Computed values

compound, space group, system, method, remark, result, experimental value
Li2Ga2O3Te, C2, -, DFT-HSE06, -, calculated smallest direct gap 3.021 eV; hole mass (harmonic mean over directions) 1.357 m_e, -
Sn2Ge2SSe3, I4/mmm, at 1 GPa, DFT-PBEsol, -, volume 23.0 Å³ per atom, -
SeF6, Im-3m, under an applied pressure of 6 GPa, DFT (LDA), -, volume 12.1 Å³ per atom, -
D022 VPt3, -, "(100) biaxial strain, ε = +1.5%", DFT-r2SCAN, -, lattice constant c 8.030 Å; density 17.65 g/cm³; mean distance to the nearest neighbour 2.731 Å; shortest distance from Pt to its first shell of neighbours 2.731 Å; longest distance from Pt to its first shell of neighbours 2.818 Å; strain normal to the (100) plane -1.652 %, "unstrained VPt3 (I4/mmm): a = 3.846, c = 7.796 Å"
SnSi2O6, C222, C222 order with 33% unlike pairs, DFT (LDA), doubtful: it includes the strain energy of another functional's geometry, energy relative to the C222 order with 67% unlike pairs 4.048 meV/atom, -
ordered Ta0.5Nb0.5Co2, P63mc, spin polarisation off, DFT-r2SCAN, -, density of states within about 0.4 eV of the Fermi level 1.397 states/eV per atom; energy relative to the ferromagnetic start 114.6 meV per Co atom, -
FeZrF6, P4/mmm, "P4/mmm-type order, 33% pairs of dissimilar atoms", DFT-PBEsol, -, volume 16.8 Å³ per atom, -
TaMoN2, P-3m1, -, AM05, doubtful: it includes the strain energy of another functional's geometry, energy of formation -1.01 eV per atom, -
TaCoNi2Si5, Imm2, -, PET-OMat-S (machine-learned potential), without LO-TO splitting, top optical phonon 383 cm⁻¹, -
CaTiMnP2, I-4m2, -, MS-PBEl, doubtful: it includes the strain energy of another functional's geometry, energy of formation -0.85 eV per atom, -
Cs2In3I2Br3, C2/m, -, DFT (LDA), -, energy of formation -1.33 eV per atom, -
TiV2NiSi2, R-3m, -, SevenNet-l3i5 (machine-learned potential), -, volume 15.5 Å³ per atom, -
Hf2Ti2MoIr3, I-4m2, "(001) biaxial strain, ε = -0.5%", DFT-r2SCAN, -, volume 16.1 Å³ per atom, -
BaCr2O5, Pmmn, -, AK13, -, net moment 0.00 μB per atom, -
SrFe2Se6, P-31m, at 0.5 GPa, PBEsol+DMFT, -, calculated band gap 0.00 eV, -
C40 CrSi2, -, uniaxial strain ∥ [11-20]: +1%, DFT-PBEsol, -, volume 11.7 Å³ per atom, unstrained CrSi2 (P6422): volume = 12.02 Å³/atom (diffraction)
β-MgMoO4, -, "under uniaxial strain of +4.5% in the [100] direction, other dimensions fixed", DFT-PBEsol, -, "energy relative to the unstrained cell 11.03 meV/atom; uniaxial stress, positive in tension 6.032 GPa", -
MoVSi, Pnma, -, HSEsol+SOC, -, calculated band gap 0.00 eV, -
TiSiGe, Fdd2, uniaxial strain ∥ [100]: +1%, DFT-r2SCAN, -, lattice constant a 4.960 Å; lattice constant b 8.619 Å; lattice constant c 8.424 Å; density 5.482 g/cm³; mean distance to the nearest neighbour 2.580 Å; shortest distance from Si to its first shell of neighbours 2.580 Å, -
Ta2Al3Ti2, R-3m, -, OFR2, -, volume 16.2 Å³ per atom, -
V3Te4Se2, P3m1, -, rVV10, -, energy of formation -0.33 eV per atom, -
SnTeS4, P2/m, "+4.5% shear, axes [100] and [010]", evGW@r2SCAN, -, calculated band gap 1.45 eV, -
CdHf2Mo, P4/mmm, -, DFT (LDA), -, volume 18.6 Å³ per atom, -
BaIr2Tl5, Immm, at 1.5 GPa, DFT-r2SCAN, -, volume 25.5 Å³ per atom, -